DFT results

* Ta4AuC2As (P-6m2): r²SCAN volume 14.5 Å³/atom
* LiUAsO (P4/nmm): r²SCAN volume 16.6 Å³/atom
* Ta2VSe2S4 (R3m): r²SCAN+rVV10 volume 19.9 Å³/atom
* NiScO(BO3) (Pmc2_1): r²SCAN+U volume 10.1 Å³/atom
* IrBiP (P21/c): r²SCAN volume 19.9 Å³/atom
* MnPt7Ge2 (I4/mmm): r²SCAN volume 16.0 Å³/atom
* U3Rh4Sn13 (Pm-3n): r²SCAN volume 22.9 Å³/atom
* K2Mg(CO3)2·4H2O (P21/c): r²SCAN+rVV10 volume 9.9 Å³/atom
* La2S3 (P2_1/m): r²SCAN+rVV10 volume 27.1 Å³/atom; vs measured: La2S3 (Pnma): volume 25.78 Å³/atom (diffraction)
* Sr2CaPt4Sb3 (P-4m2): r²SCAN volume 23.8 Å³/atom
* NdNi9Si2 (I4_1/amd): r²SCAN volume 12.1 Å³/atom
* La2Rh2Ag (P4/mbm): r²SCAN volume 22.6 Å³/atom
* ScAu2Zn4 (P4_2/mnm): r²SCAN volume 16.8 Å³/atom
* Tl3CrBr6 (P2_1/c): r²SCAN+U+rVV10 volume 31.4 Å³/atom
* Ba2Ge2Bi (Cmmm): r²SCAN+rVV10 volume 31.6 Å³/atom
* Y4CuTe2Se (P2/m): r²SCAN+rVV10 volume 26.3 Å³/atom